DFT results

1. TlMo3Te3 [#176], -1.5% uniaxial strain along [11-20]: PBEsol cell parameter along the c axis 4.566 Å, mass per unit volume 8.407 g/cm3, mean nearest-neighbor separation 2.822 Å, shortest Mo–X distance (X in the first shell) 2.638 Å, longest Mo–neighbour distance in the first coordination sphere 2.847 Å, avg. transverse strain εT 0.372 %; vs observed: unstrained TlMo3Te3 (P63/m): c = 4.594 Å
2. ZnAu [#166]: LDA theoretical bandgap 0.00 eV; vs observed: ZnAu (CsCl type, Pm-3m): band gap 0 eV (a metal, no gap)
3. KLaZrRuO6 [F-43m]: vdW-DF-cx (remark: doubtful: it includes the strain energy of another functional's geometry) E_f -2.67 eV/atom
4. AlLuYN3 [#44], at 4 GPa: PBEsol lattice parameter a 3.186 Å, unit-cell edge length b 4.668 Å, cell parameter along the c axis 9.545 Å, mass per unit volume 7.789 g/cm3, mean nearest-neighbor separation 2.186 Å, Lu-site bond length averaged over the 6 nearest neighbours 2.304 Å
5. orthorhombic RuSrO3: PBE density of states within about 0.4 eV of the Fermi energy 0.845 states/eV per atom
6. ZrPt2NiSi4 [Pm], +2.4% uniaxial strain along [001]: PBEsol theoretical bandgap 0.00 eV
7. In2Cs2Br3F3 [#160]: HSE06 theoretical bandgap 3.27 eV
8. PdTe2 [#205], at 3 GPa: PBEsol mean atomic volume 23.2 Å^3/atom; vs observed: PdTe2 (P-3m1) at ambient pressure: volume 23.90 Å³/atom (113 K, diffraction)
9. BiFeAsS [#129]: SevenNet-l3i5 (machine-learned potential) lowest optical-branch frequency at the BZ center (negative for an imaginary mode) 38.71 cm^-1
10. AlIn2Sc2N5 [#12]: r2SCAN hole effective mass (harmonic mean over directions) 0.723 m0
11. HfZr3S8 [C2/c]: PBEsol mass per unit volume 4.875 g/cm3, mean nearest-neighbor separation 2.507 Å, lattice parameter a 7.723 Å, unit-cell edge length b 25.39 Å, cell parameter along the c axis 6.217 Å, lattice parameter β (conventional cell) 127.6 °
12. PtCoFe2B4 [#6]: PBEsol Pt-site bond length averaged over the 7 nearest neighbours 2.263 Å
13. Al3GaO6 [#146], +1.5% biaxial strain in the (11-20) plane: PBEsol εzz (z normal to the (11-20) plane) -0.950 %
14. Li6O2ClBr [#123], +3.6% uniaxial strain along [001], other dimensions held: HSE06@PBE theoretical minimum direct energy gap 6.039 eV
15. ZnNi2Mn [#47]: PBEsol density of states within about 0.2 eV of the Fermi energy 0.418 states/eV per atom, mean magnitude of the group velocity on the Fermi surface 4.686 10⁵ m/s, spin polarization near the Fermi level 6.57 %, largest on-site spin moment 3.559 μB
16. V2Se5 [#10], at 3 GPa: LDA (remark: doubtful: it includes the strain energy of another functional's geometry) ΔH relative to I4/mmm -347.4 meV atom⁻¹
17. Zn2SSe [#166]: PBE mean atomic volume 18.0 Å^3/atom
18. Zn3Co [#136]: SevenNet-l3i5 (machine-learned potential) bulk elastic modulus 104 GPa
19. In2Ga3AlAs6 [P3m1]: r2SCAN mean atomic volume 24.6 Å^3/atom
20. MoBr3 [#193], +0.8% biaxial strain in the (10-10) plane: PBE+D3(BJ) mean atomic volume 28.3 Å^3/atom; vs observed: unstrained MoBr3 (Pmmn): volume 28.53 Å³/atom (diffraction)
21. TaHfS2Se2, nanosheet: WC work function Φ 5.07 eV
22. Cd2SSe [#156]: MS2 (remark: doubtful: it includes the strain energy of another functional's geometry) E_f -0.59 eV/atom
23. w-BN [#186], -2% biaxial strain in the (11-20) plane: GW (G0W0 from LDA) theoretical bandgap 6.99 eV; vs observed: unstrained BN (hexagonal, P63/mmc): band gap 5.9 eV
24. AgLiSb2F12 [R-3m], at 5 GPa: PBE+D3(BJ) theoretical bandgap 1.54 eV
25. Ba2PbTiO6 [Pmm2], -1.2% uniaxial strain along [100]: PBEsol total energy per atom referenced to zero strain 1.477 meV atom⁻¹, uniaxial tensile stress (negative in compression) -2.533 GPa
26. NiAl2 [#164]: PBEsol E_f -0.31 eV/atom
27. SnSi3 [#42]: PBEsol lowest optical-branch frequency at the BZ center (negative for an imaginary mode) 88.38 cm^-1
28. ZnCd3S4 [#156], -1.2% biaxial strain in the (0001) plane: LDA mean atomic volume 22.1 Å^3/atom
29. AlGa3O6 [#8]: PBEsol electron band mass 0.27 m0
30. Al2GaIn2P5 [#160], +3.6% uniaxial strain along [1-100], other dimensions held: HSE06 theoretical minimum direct energy gap 1.695 eV
31. TiFe2Ca3O8 [#4]: PBE+U largest on-site spin moment 4.270 μB
32. Al8Se5S3 [#6]: GLLB-SC (remark: doubtful) electron band mass 0.51 m0